Compound & Symmetry & Case & Functional & Remark & Result & experiment \\
\hline
CuGaSSe & Cc & at 2 GPa & DFT (PBEsol) & - & electron effective mass 0.09 m0 & - \\
lanthanum palladium arsenide LaPd$_{2}$As$_{2}$ & P4/mmm, tetragonal & - & DFT (PBE) & - & heat of formation -0.87 eV/atom & - \\
BaSrHfTiO$_{6}$ & Pmmm, orthorhombic & - & DFT (PBEsol) & - & calculated VBM–CBM gap 2.30 eV & - \\
CoPt$_{2}$Ni intermetallic & Cmmm, orthorhombic & - & DFT (r2SCAN) & not the ground state & net magnetization 0.00 Bohr magnetons per atom & - \\
LaPt2Si2 & I4/mmm & - & DFT (PBE) & - & calculated VBM–CBM gap 0.00 eV & LaPt2Si2 (P4/nmm): band gap 0 eV (a metal, no gap) \\
B2 TiCu & Pm$\bar{3}$m, cubic & initially CsCl-type & BLYP & doubtful: it includes the strain energy of another functional's geometry & heat of formation -0.03 eV/atom & TiCu (P4/nmm): formation enthalpy -22.2 kJ/mol (powder, calorimetry) \\
Zn$_{2}$GeSiN$_{4}$ & P2$_{1}$, monoclinic & uniaxial strain ε = -2% along [100] & HSE06@PBE & - & calculated direct gap E$_{g}$,dir 3.936 eV & - \\
GeSi3O8 & P3 & -1% biaxial strain in the (0001) plane & rigid-ion Morse (force field) & - & volume 17.3 Å³ per atom & - \\
thenardite (sodium sulphate) & - & - & DFT (r2SCAN) & - & volume 12.3 Å³ per atom & volume 12.67 Å³/atom (diffraction) \\
Cu$_{6}$SeS$_{5}$ & P3m1, trigonal & P = 3 GPa & DFT (PBE) & - & volume 17.1 Å³ per atom & - \\
zirconium platinum nickel germanide Zr$_{2}$PtNiGe$_{2}$ & P$\bar{4}$m2, tetragonal & - & DFT (PBEsol) & - & hole eff. mass (directional harmonic avg.) 0.489 m0 & - \\
LaScAlN3 & I4mm & - & PET-OMat-S (machine-learned potential) & - & volume 13.4 Å³ per atom & - \\
CeTi$_{2}$Si$_{2}$Sb & P4mm, tetragonal & - & DFT (PBE) & - & heat of formation -0.41 eV/atom & - \\
CaAl$_{2}$ intermetallic & Fd$\bar{3}$m, cubic & at the lattice parameters of CaIr$_{2}$ & DFT (PBE) & - & bulk modulus K 106 GPa & - \\
ScAs & F-43m & - & DFT (PBEsol) & - & calculated direct gap E$_{g}$,dir 1.476 eV & - \\
silver thiogallate & R3m, rhombohedral & - & WC & - & volume 18.7 Å³ per atom & AgGaS2 (I-42d): volume 21.15 Å³/atom (diffraction) \\
TaNbCN & P3m1, trigonal & - & PET-MAD-S 1.6 (machine-learned potential) & without LO-TO splitting & highest optical phonon frequency at Γ 705 cm-1 & - \\
InAlPSb & P3m1, trigonal & - & rSCAN & - & calculated direct gap E$_{g}$,dir 0.424 eV & - \\
rhombohedral molybdenum disulphide & - & (0001) biaxial strain, ε$_{∥}$ = +1.5%, ε$_{⊥}$ = 0 & GFN1-xTB (tight binding) & doubtful: it relaxed to a cell whose proportions differ from the given one's by over 8%; without LO-TO splitting & highest optical phonon frequency at Γ 393 cm-1 & unstrained MoS2 (P63/mmc): highest zone-centre phonon 470 cm⁻¹ (300 K, infrared reflectivity) \\
barium zirconium tin oxide Ba$_{3}$ZrSn$_{2}$O$_{9}$ & P$\bar{3}$m1, trigonal & - & SevenNet-l3i5 (machine-learned potential) & - & elastic modulus C$_{44}$ 90.71 GPa & - \\
Ti$_{4}$CN$_{3}$ & Pm$\bar{3}$m, cubic & P = 7.5 GPa & GFN1-xTB (tight binding) & without LO-TO splitting & highest optical phonon frequency at Γ 566 cm-1 & - \\
Zr$_{3}$Ta$_{3}$Ga$_{4}$ intermetallic & Amm2, orthorhombic & +0.8% biaxial strain parallel to (001) & DFT (PBE) & - & density of states within about 0.2 eV of the Fermi energy 0.750 states/eV per atom; elastic strain energy 1.907 meV atom⁻¹; average in-plane normal stress (+ tensile, − compressive) 2.142 GPa & - \\
Al$_{2}$NP & P3m1, trigonal & at the lattice parameters of Ga$_{2}$NP & hybrid DFT (HSE06) & - & calculated VBM–CBM gap 0.47 eV & - \\
L12 PtNi$_{3}$ & - & - & DFT (PBE) & - & volume 12.2 Å³ per atom & - \\